PtAu5Cu6 (space group Immm)
functional: PET-OMat-S (machine-learned potential)
lowest optical phonon at the zone centre (negative if imaginary): 62.54 cm⁻¹

CoPt2(110) surface (space group I4/mmm), film 5.7 angstroms in thickness
functional: HSE03
net moment: 1.01 μB/atom

V4AuAlC2 (space group P-6m2), (11-20) surface, 4.3 Å film
functional: r²SCAN
work function: 4.25 eV

Ni6In2BiSb (space group P-6m2), V_In^× center, pure-element reservoirs, 30-atom supercell
functional: HSE06
remark: doubtful: it includes the strain energy of another functional's geometry
defect formation energy: 3.21 eV

Al2B4PAs5 (space group Cm), V_Al^× center (next to 2 As and 2 P), calculated in a cell of 36 atoms
functional: r²SCAN
mean outward shift of the defect site's first shell of neighbours: -0.200 Å
largest shift of a host atom: 0.500 Å

PtPd5 (space group C2/m)
functional: PET-MAD-S 1.6 (machine-learned potential)
volume: 14.9 Å³/atom

La3Pd(100) surface (space group Pnma), film 10.8 angstroms in thickness
functional: r²SCAN+SOC
surface energy: 0.90 J/m2

Fe5WSi4 (space group P4/mmm)
functional: PBEsol
elastic constant C33: 474.2 GPa
elastic constant C44: 144.6 GPa
Poisson's ratio (Hill average): 0.272
longitudinal speed of sound in a polycrystal: 7.267 km/s
transverse speed of sound in a polycrystal: 4.068 km/s
elastic Debye temperature: 612.3 K

ZrVSb(001) surface (space group I4/mmm), film 14.3 angstroms in thickness
functional: r²SCAN
surface energy: 1.06 J/m2

B4N3P (space group Amm2), neutral P vacancy, 64-atom cell
functional: r²SCAN+rVV10
net spin moment of the cell: 1 μB
largest spin moment on one atom: 0.119 μB

Ti2Pd2Sn(10-11) surface (space group R-3m), film 11.1 angstroms in thickness
functional: PBEsol
surface energy: 1.80 J/m2

Zr2AgS4 (space group Fd-3m), N substituting for S, 1 in 32
functional: HSE06
substitution energy: 0.35 eV

LiLa2MoO6 (space group P2_1/c)
functional: HSE06
remark: doubtful: the cell may not be fully relaxed
calculated widest gap near the Fermi level: 2.170 eV
calculated gap between filled and empty levels: 1.523 eV

LaC8(10-11) surface (space group P6/mmm), film 12.7 angstroms in thickness
functional: MGGAC
work function: 1.76 eV

beta-niobium subcarbide(11-20) surface (space group P-31m), film 5.4 angstroms in thickness
functional: PBEsol
surface energy: 3.49 J/m2

tetragonal lanthanum vanadate (space group I4_1/amd)
functional: DD-r²SCANH
calculated widest gap near the Fermi level: 5.448 eV
calculated gap between filled and empty levels: 5.448 eV
experiment: LaVO4 (P21/c): optical gap 3.4 eV (roughly, from a Tauc plot that assumes an indirect gap, at room temperature, by diffuse reflectance, on a polycrystal)

ZrTaC2(010) surface (space group C2/m), film 8.0 angstroms in thickness
functional: PBEsol
mean distance to the nearest neighbour: 2.173 Å
distance between the film's outermost nuclei: 6.499 Å
shortest distance between two atoms: 2.073 Å

AgGaAl5 (space group P4/mmm)
functional: PBEsol+D3(BJ)
density of states within about 0.4 eV of the Fermi level: 0.382 states/eV per atom

thallium trifluoride (TlF3) (space group Pnma), (010) facet, film 10.6 angstroms in thickness
functional: HSEsol
calculated smallest direct gap: 3.463 eV

Na2MoWIn4F12 (space group I4/mmm)
functional: LDA
net moment: 0.01 μB/atom

lanthanum orthoantimonate (LaSbO4) (space group I4_1/a)
functional: OFR2
remark: doubtful: it includes the strain energy of another functional's geometry
energy of formation: -2.41 eV/atom

SnZnSSe, sheet
functional: r²SCAN+rVV10
remark: doubtful
ionization energy: 5.82 eV

CuMn5S8 (space group F-43m), neutral S vacancy (next to 1 Cu and 3 Mn), 28-atom cell
functional: PBEsol
density of states within about 0.4 eV of the Fermi level: 0.595 states/eV per atom
spin polarisation near the Fermi level: -29.48 %
net spin moment of the cell: 12.7 μB
largest spin moment on one atom: 3.111 μB

La2PtSe (space group P6_3/mmc)
functional: PBEsol
bulk modulus: 71 GPa

CoNi14Cu (space group Amm2), V_Ni^× center (site 2 of 7), pure-element reservoirs, 48-atom supercell
functional: BEEF-vdW
remark: doubtful: it includes the strain energy of another functional's geometry
defect formation energy: 1.07 eV

TiTaAl4(010) surface (space group Cmcm), film 12.2 angstroms in thickness
functional: PBEsol
remark: doubtful
density of states within about 0.2 eV of the Fermi level: 0.450 states/eV per atom

TiPdGe (space group P31m), Nb_Pd center, 1/9 substitution
functional: r²SCAN+SOC
remark: doubtful: it includes the strain energy of another functional's geometry
substitution energy: 0.33 eV

cobalt yellow (K3CoN6O12), V_O^× center, pure-element reservoirs, 44-atom supercell
functional: BEEF-vdW
remark: doubtful: it includes the strain energy of another functional's geometry
defect formation energy: 1.84 eV

Rb4PtAs2(11-20) surface (space group R-3m), film 8.7 angstroms in thickness
functional: AM05
calculated band gap: 0.00 eV

V2AlC MAX phase (space group P63/mmc), W substituting for V, 1 in 16
functional: OFR2
density of states within about 0.4 eV of the Fermi level: 0.549 states/eV per atom

Ta4Mo3Ir (space group Pmmm)
functional: HSE06
bulk modulus: 261 GPa

ZrPd6Zn (space group P4/mmm), V_Pd^× center (site 2 of 2), calculated in a cell of 32 atoms
functional: optB86b-vdW
density of states within about 0.4 eV of the Fermi level: 0.595 states/eV per atom